Calculated properties

| Crystal | Space group | System | experiment | Theory | Remark | Result |
|---|---|---|---|---|---|---|
| Ti8CN3 | C222 | +2.4% biaxial strain in the (001) plane | - | PBE | - | density of states within about 0.4 eV of the Fermi energy 0.534 states/eV per atom |
| WHfC2 | R-3m | - | - | PBE | - | density of states within about 0.4 eV of the Fermi energy 0.283 states/eV per atom |
| PdSe2 | Pa-3 | - | - | r²SCAN+rVV10 | - | density of states within about 0.4 eV of the Fermi energy 0.561 states/eV per atom |
| Mo5W3N8 | P-6m2 | -2.25% biaxial strain in the (0001) plane | - | LDA | - | density of states within about 0.4 eV of the Fermi energy 0.397 states/eV per atom |
| MoV2TiN4 | P3m1 | P3m1 order with 9% unlike pairs | - | PBEsol | - | density of states within about 0.4 eV of the Fermi energy 0.394 states/eV per atom |
| Al2TiBi3O9 | P4/mmm | at 12 GPa | - | PBE | - | density of states within about 0.4 eV of the Fermi energy 0.182 states/eV per atom |
| NiCoMn2 | Pmmm | at 8 GPa | - | rVV10 | - | density of states within about 0.4 eV of the Fermi energy 1.283 states/eV per atom; near-E_F spin polarization 0.34 %; maximum spin magnetic moment on a single atom 2.088 Bohr magnetons |
| Ni3CoSi8 | Cmmm | +2.25% shear strain between [100] and [001] | - | r²SCAN | - | density of states within about 0.4 eV of the Fermi energy 0.158 states/eV per atom; ΔE vs. the undeformed cell 1.276 meV atom⁻¹; shear stress 1.356 GPa |
| tongbaite (Cr3C2) | - | - | - | r²SCAN | - | density of states within about 0.4 eV of the Fermi energy 0.665 states/eV per atom |
| V2Sn3S2Se8 | P3m1 | - | - | PBE | - | density of states within about 0.4 eV of the Fermi energy 0.414 states/eV per atom; near-E_F spin polarization 70.68 %; maximum spin magnetic moment on a single atom 1.695 Bohr magnetons |
| CoPdNi2Si8 | Cm | -1.6% biaxial strain in the (001) plane | - | PBEsol | - | density of states within about 0.4 eV of the Fermi energy 0.221 states/eV per atom; ΔE vs. the undeformed cell 4.272 meV atom⁻¹; mean biaxial stress (tension positive) -3.209 GPa |
| Mn3Ca2Ba2HgO8 | P4/mmm | on the lattice of HgBa2Ca2Cu3O8 | - | LDA | - | density of states within about 0.4 eV of the Fermi energy 0.341 states/eV per atom; near-E_F spin polarization 0.74 %; maximum spin magnetic moment on a single atom 2.933 Bohr magnetons |
| Ti11MgSi8 | P4/m | +0.8% biaxial strain in the (001) plane | - | WC | - | density of states within about 0.4 eV of the Fermi energy 0.748 states/eV per atom |
| CoMnSi | Pnma | - | ordered moment = 2.6 μB (for Mn, 4.2 K, neutron diffraction) | PBEsol | - | density of states within about 0.4 eV of the Fermi energy 0.857 states/eV per atom; near-E_F spin polarization -3.44 %; maximum spin magnetic moment on a single atom 2.263 Bohr magnetons |
| TaPI | P-6m2 | - | - | r²SCAN+D3(BJ) | - | density of states within about 0.4 eV of the Fermi energy 0.543 states/eV per atom |
| Ir3Al | P-3m1 | - | - | PBE | - | density of states within about 0.4 eV of the Fermi energy 0.737 states/eV per atom |
| Cd6S3Se2Te | P4/mmm | - | - | PBEsol | doubtful | density of states within about 0.4 eV of the Fermi energy 0.161 states/eV per atom |
| PdCo3 | Imm2 | no spin | - | PBEsol | doubtful | density of states within about 0.4 eV of the Fermi energy 2.657 states/eV per atom |
| MoWB4 | R-3m | - | - | PW91 | - | density of states within about 0.4 eV of the Fermi energy 0.284 states/eV per atom |
| NbMo2VO8 | Pmmm | at 3 GPa | - | PBEsol | doubtful | density of states within about 0.4 eV of the Fermi energy 0.555 states/eV per atom |
| HgSnMgO3 | Pmm2 | at 12 GPa | - | PBEsol | doubtful | density of states within about 0.4 eV of the Fermi energy 0.110 states/eV per atom |
| NbBiSb2O10 | Pm | - | - | PBEsol | doubtful | density of states within about 0.4 eV of the Fermi energy 0.114 states/eV per atom |
| MoVSr3O7 | I4mm | - | - | WC | - | density of states within about 0.4 eV of the Fermi energy 0.330 states/eV per atom; near-E_F spin polarization 28.43 % |
| Co4B3 | C2/c | +0.5% uniaxial strain along [100] | - | PBEsol | - | density of states within about 0.4 eV of the Fermi energy 0.929 states/eV per atom; near-E_F spin polarization -19.18 %; maximum spin magnetic moment on a single atom 0.252 Bohr magnetons; ΔE vs. the undeformed cell 0.237 meV atom⁻¹; longitudinal stress in uniaxial tension (+) or compression (−) 1.725 GPa |
| AlTi3Ge2 | P63/mmc | - | - | PBE | - | density of states within about 0.4 eV of the Fermi energy 0.589 states/eV per atom |
| Al2Ga4N3As3 | P3m1 | - | - | MS2 | - | density of states within about 0.4 eV of the Fermi energy 0.065 states/eV per atom |
| Pb3P2As4I4 | P3m1 | - | - | rev-vdW-DF2 | doubtful | density of states within about 0.4 eV of the Fermi energy 0.556 states/eV per atom |
| ZrSi5C2Ge4 | Pm | - | - | PW91 | doubtful | density of states within about 0.4 eV of the Fermi energy 0.146 states/eV per atom |
| Pt4Bi7Sb | R3 | - | - | PBEsol | - | density of states within about 0.4 eV of the Fermi energy 0.340 states/eV per atom |
| Mn3W2Si | P63/mmc | -3.6% uniaxial strain along [0001] | - | PBEsol | - | density of states within about 0.4 eV of the Fermi energy 1.078 states/eV per atom; near-E_F spin polarization 22.57 %; maximum spin magnetic moment on a single atom 1.165 Bohr magnetons; ΔE vs. the undeformed cell 22.62 meV atom⁻¹; longitudinal stress in uniaxial tension (+) or compression (−) -16.40 GPa |
| Ag8Rb2Te3Se3 | Pmm2 | - | - | r²SCAN | - | density of states within about 0.4 eV of the Fermi energy 0.352 states/eV per atom |
| NbWMo2S8 | Pmm2 | at 3 GPa | - | GFN1-xTB (tight binding) | - | density of states within about 0.4 eV of the Fermi energy 0.314 states/eV per atom |